Computed values

compound	space group	system	method	remark	result	measured
Se4Y2Zn spinel	-	-	r²SCAN	without LO-TO splitting	top optical phonon 241 cm-1	-
Bi2CaO9V2	Aea2	-	PBE+U	-	volume 12.9 Å³/atom	-
MgZnO2	P3m1	-3% biaxial strain in the (0001) plane	rigid-ion Morse (force field)	-	energy relative to the unstrained cell 11.89 meV/atom; mean in-plane stress, positive in tension -5.675 GPa	-
CPb2	Imma	-	GGA-PBEsol	doubtful	density of states within about 0.2 eV of the Fermi level 0.424 states/eV per atom	-
defect chalcopyrite CdGa2Te4	-	+0.75% uniaxial strain along [001]	GLLB-SC	-	calculated smallest direct gap 1.737 eV	-
AlAs5Ga3In	Imm2	-	SevenNet-0 (machine-learned potential)	-	lowest optical phonon at the zone centre (negative if imaginary) 46.35 cm⁻¹	-
GaIn3Se2Te2	P3m1	+1% biaxial strain in the (0001) plane, other dimensions held	PET-OMAD-S+D3(BJ) (machine-learned potential)	-	energy relative to the unstrained cell 1.545 meV/atom; mean in-plane stress, positive in tension 0.832 GPa	-
AlGaN2	P3m1	-	r²SCAN	-	density 4.742 g/cm³; mean distance to the nearest neighbour 1.906 Å; lattice constant a 3.145 Å; lattice constant c 5.097 Å; mean distance from the Al site to its 4 nearest neighbours 1.901 Å	-
SnSiO4	Cmmm	+3% biaxial strain in the (010) plane, other dimensions held	GGA-PBE	-	energy relative to the unstrained cell 35.24 meV/atom; mean in-plane stress, positive in tension 17.47 GPa	-
AlO7Si2Y	C2/m	-	BLYP	doubtful: it includes the strain energy of another functional's geometry	energy of formation -3.15 eV/atom	-
Ge3Hf3N8	R-3m	-	r²SCAN	-	lattice constant a 6.166 Å; lattice constant c 14.93 Å; density 8.770 g/cm³; mean distance to the nearest neighbour 1.974 Å	-
InAl5N6	P3m1	+1.8% shear strain between [1-100] and [11-20]	GGA-PBEsol	-	energy relative to the unstrained cell 1.186 meV/atom; shear stress 1.877 GPa	-
AlSb	F-43m	+2% biaxial strain in the (001) plane	r²SCAN	-	volume 30.2 Å³/atom	unstrained AlSb (F-43m): volume 28.86 Å³/atom (diffraction)
Co2NiPtSi4	Pm	-1.2% uniaxial strain along [010]	r²SCAN	-	lattice constant a 5.173 Å; lattice constant b 3.296 Å; lattice constant c 5.847 Å; density 8.061 g/cm³; mean distance to the nearest neighbour 2.278 Å; shortest distance from Ni to its first shell of neighbours 2.325 Å	-
InN3Y2	P-3m1	-	GGA-PBE	-	lowest optical phonon at the zone centre (negative if imaginary) 90.44 cm⁻¹; mean electronic relative permittivity 9.094; long-wavelength refractive index (mean over directions) 3.016	-
HfTi2TaO8	Pm	-	GGA-PBEsol	-	volume 11.3 Å³/atom	-
CdMg2O4Zn	Pm	-	r²SCAN	-	elastic Debye temperature 405.9 K	-
I2Te	P42/mnm	at 2 GPa	HSE06@PBE	-	calculated smallest direct gap 1.159 eV	-
β-quartz O2Si	-	-1% biaxial strain in the (11-20) plane	HSE06@PBE	-	calculated band gap 7.56 eV	unstrained O2Si (hexagonal, P3121): band gap 8.9 eV (direct)
FeNi	P4/mmm	-	GGA-PBE	-	net moment 1.56 μB/atom	Fe0.5Ni0.5 (alloy, Fm-3m): saturation moment per atom 1.69 μB (experimental value quoted from Swartzendruber et al.)
Cs2SiSe3	C2/m	+5.4% shear strain between [001] and [010]	HSE06	-	calculated smallest direct gap 3.247 eV	-
TlCrS2	R3m	-	PW91	-	net moment 0.72 μB/atom	TlCrS2 (phase not stated): saturation moment per atom 0.497 μB (powder, 3 K)
YLiSi	P-62m	-1.2% biaxial strain in the (0001) plane	PET-OMat-S (machine-learned potential)	-	energy relative to the unstrained cell 1.763 meV/atom; mean in-plane stress, positive in tension -1.209 GPa	-
Al3InN4	Pm-3m	-	HSEsol	-	calculated band gap 3.20 eV	-